Calculations on TiN ((001) plane strained biaxially by +0.75%) with AM05 yield a cell volume per atom of 9.5 A^3/atom. In experiments on unstrained TiN (Fm-3m), the volume is 9.49 Å³/atom (diffraction).
Calculations on cubic PdNiSi (space group F-43m) with DFT (LDA) yield a cell volume per atom of 13.7 A^3/atom.
With DFT-PBEsol, we obtain for double perovskite Ba₂CaOsO₆ ((111) plane strained biaxially by +1.5%) a cell volume per atom of 14.8 A^3/atom. Experiment gives unstrained Ba2CaOsO6 (Fm-3m) a volume of 14.60 Å³/atom (diffraction).
With DFT-PBEsol, we obtain for trigonal LaLuO₃ (space group P3m1) a cell volume per atom of 14.1 A^3/atom.
Calculations on elpasolite Cs₂LiYCl₆ (-1% axial strain in the [110] direction) with PET-MAD-S 1.6 (machine-learned potential) yield a cell volume per atom of 28.7 A^3/atom. When unstrained Cs2LiYCl6 (Fm-3m) is measured, the volume is 28.82 Å³/atom (diffraction).
Calculations on PdFePtNi9 (space group P4mm) with MACE-MPA-0 (machine-learned potential) yield a cell volume per atom of 11.9 A^3/atom.
Calculations on hexagonal NiTe with PET-OMat-S (machine-learned potential) yield a cell volume per atom of 18.4 A^3/atom. In the lab, it shows a volume of 18.15 Å³/atom (diffraction).
With PET-MAD-S 1.6 (machine-learned potential), we obtain for ScIn3N4 (space group Cm) a cell volume per atom of 15.3 A^3/atom.
With PET-OMat-S (machine-learned potential), we obtain for monoclinic ordered Sn₀.₃₁₂₅Ge₀.₆₈₇₅ (space group Pm) a cell volume per atom of 27.8 A^3/atom.
Calculations on HfReS2Se2 (space group P3m1) (-1.5% biaxial strain in the (0001) plane) with rev-vdW-DF2 yield a cell volume per atom of 20.5 A^3/atom.
With SevenNet-0 (machine-learned potential), we obtain for InAlO3 (space group R3c) a cell volume per atom of 10.6 A^3/atom.
With PET-OMat-S (machine-learned potential), we obtain for tetragonal Mn₆Ga₂CN (space group P4/mmm) (-1.5% axial strain in the [001] direction) a cell volume per atom of 10.8 A^3/atom.
With DFT-PBE, we obtain for hexagonal BeLa₂Sb₂Te (space group P-6m2) (at p = 3 GPa) a cell volume per atom of 36.1 A^3/atom.
Calculations on MgIn2SnO6 (space group P-6m2) with MACE-MPA-0 (machine-learned potential) yield a cell volume per atom of 13.2 A^3/atom.
With DFT-PBEsol, we obtain for rhombohedral PtGeSeTe (space group R3m) a cell volume per atom of 20.8 A^3/atom.
With GFN1-xTB (tight binding), we obtain for tetragonal CoNiSi₄ (space group P4/mmm) ((001) plane strained biaxially by +1.5%) a cell volume per atom of 14.3 A^3/atom.
Calculations on orthorhombic Ni₄HfZrSi₄ (space group Cmmm) with PET-OMat-S (machine-learned potential) yield a cell volume per atom of 13.6 A^3/atom.
Calculations on monoclinic LaBrCl₂ (space group Pm) (+3% axial strain in the [100] direction) with DFT-PBEsol yield a cell volume per atom of 27.6 A^3/atom.
With DFT-PBEsol, we obtain for cubic LiAgIn₂ (space group F-43m) a cell volume per atom of 19.7 A^3/atom.
With SevenNet-0+D3(BJ) (machine-learned potential), we obtain for MgS (space group F-43m) (-0.75% uniaxial strain along [111]) a cell volume per atom of 22.2 A^3/atom. When unstrained MgS (Fm-3m) is measured, the volume is 17.61 Å³/atom (diffraction).
Calculations on Ta3VO10 (space group Pm) (at 3 GPa) with WC yield a cell volume per atom of 12.8 A^3/atom.
Calculations on trigonal Ge₂Al₂Te₅ (space group P-3m1) with rev-vdW-DF2 yield a cell volume per atom of 27.3 A^3/atom.
Calculations on orthorhombic In₂AlP₃ (space group Imm2) with DFT-PBEsol yield a cell volume per atom of 23.6 A^3/atom.
With DFT (r2SCAN), we obtain for monoclinic In₅AlP₆ (space group Cm) a cell volume per atom of 24.8 A^3/atom.
With DFT (r2SCAN), we obtain for trigonal ScAlP₂ (space group P3m1) (at p = 4 GPa) a cell volume per atom of 22.2 A^3/atom.
Calculations on CSi5N8 (space group I-4) (-1.5% uniaxial strain along [001]) with PET-OMat-S (machine-learned potential) yield a cell volume per atom of 9.0 A^3/atom.
With DFT (r2SCAN), we obtain for trigonal TiTaWCo₉ (space group P3m1) (+1.2% axial strain in the [0001] direction) a cell volume per atom of 11.4 A^3/atom.
With PET-OMat-S (machine-learned potential), we obtain for AsNbSe4 (space group Cmmm) a cell volume per atom of 25.3 A^3/atom.
Calculations on HfZrTi2O8 (space group Imm2) (+1.6% biaxial strain in the (001) plane) with DFT-PBEsol yield a cell volume per atom of 11.7 A^3/atom.
Calculations on β-CoGa with DFT (r2SCAN) yield a cell volume per atom of 11.7 A^3/atom. When it is measured, the volume is 11.98 Å³/atom (diffraction).
With DFT (r2SCAN), we obtain for rhombohedral Zn₂AsBr (space group R-3m) a cell volume per atom of 20.5 A^3/atom.
With MACE-MPA-0+D3(BJ) (machine-learned potential), we obtain for monoclinic AlCl₃ (space group C2/m) (at p = 4 GPa) a cell volume per atom of 19.9 A^3/atom. As measured, AlCl3 (C2/m) at ambient pressure has a volume of 22.09 Å³/atom (diffraction).